DFT results

Calculations on Ca3Hg3As2P (P-62m) with revPBE+D3(BJ) (remark: doubtful: it includes the strain energy of another functional's geometry) yield an energy of formation of -0.64 eV/atom.

Calculations on InAlPAs (P3m1) with PBEsol yield an energy of formation of -0.33 eV/atom.

With PBEsol, we obtain for Pb5Se3Te2 (C2/m) an energy of formation of -0.46 eV/atom.

With PBEsol, we obtain for Ti5MoN6 (C2/m) an energy of formation of -1.70 eV/atom.

Calculations on γ-Y2Si2O7 with revTPSS (remark: doubtful: it includes the strain energy of another functional's geometry) yield an energy of formation of -3.28 eV/atom.

With PBE, we obtain for Sn2Si2GeC3 (Fmm2) an energy of formation of 0.49 eV/atom.

With optB88-vdW, we obtain for a nanosheet of BiInSe3 (C2/m) (1 layer) (remark: doubtful: it includes the strain energy of another functional's geometry) an energy of formation of -0.38 eV/atom.

With PBE, we obtain for Ge3SiO8 (C2) (remark: doubtful: it includes the strain energy of another functional's geometry) an energy of formation of -1.82 eV/atom.

Calculations on Cs2CdClF3 (Immm) with SevenNet-l3i5 (machine-learned potential) yield an energy of formation of -2.28 eV/atom.

With PBEsol, we obtain for Y2Sc3InN6 (C2/m) an energy of formation of -1.60 eV/atom.

With LAK, we obtain for AlBN2 (P3m1) (remark: doubtful: it includes the strain energy of another functional's geometry) an energy of formation of -1.06 eV/atom.

With PBEsol, we obtain for AlB2-type NbB2 (P6/mmm) an energy of formation of -0.79 eV/atom. Measurements on it find a formation enthalpy of -255.9 kJ/mol (298 K, fluorine bomb calorimetry).

Calculations on ZnCd2Hg3Te6 (P1) with r2SCAN yield an energy of formation of -0.37 eV/atom.

With PET-OMAD-S (machine-learned potential), we obtain for Si4SnGe3 (Pm-3m) an energy of formation of 0.28 eV/atom.

Calculations on AlInGa4P4As2 (Cm) with PET-MAD-S 1.6 (machine-learned potential) yield an energy of formation of -0.49 eV/atom.

Calculations on TaWSe4 (C2/m) with PBE+D3(BJ) yield an energy of formation of -0.67 eV/atom.

Calculations on TaSiC2 (P63mc) with SevenNet-l3i5 (machine-learned potential) yield an energy of formation of -0.02 eV/atom.

Calculations on SrYTiB2O7 (R3) with PBE (remark: doubtful: it includes the strain energy of another functional's geometry) yield an energy of formation of -2.78 eV/atom.

Calculations on Pt2S2SeTe (P3m1) with PBE (remark: doubtful: it includes the strain energy of another functional's geometry) yield an energy of formation of -0.30 eV/atom.

Calculations on MoTe2 (P21/m) with LDA (remark: doubtful: it includes the strain energy of another functional's geometry) yield an energy of formation of -0.27 eV/atom. Experimentally, it has a formation enthalpy of -84 kJ/mol (powder, 298.15 K, quoted from O'Hare and Hope).

With r2SCAN, we obtain for Sc2Zn2InGaO8 (Cm) an energy of formation of -2.41 eV/atom.

Calculations on Th3Co3Sn2Pb (Amm2) with PET-OMat-S (machine-learned potential) yield an energy of formation of -0.45 eV/atom.

With r2SCAN+D3(BJ), we obtain for a nanosheet of NbWSe4 (Cm) (1 layer) an energy of formation of -0.69 eV/atom.

Calculations on MgCdS2O8 (Amm2) with r2SCAN+D4 (remark: doubtful: it includes the strain energy of another functional's geometry) yield an energy of formation of -1.89 eV/atom.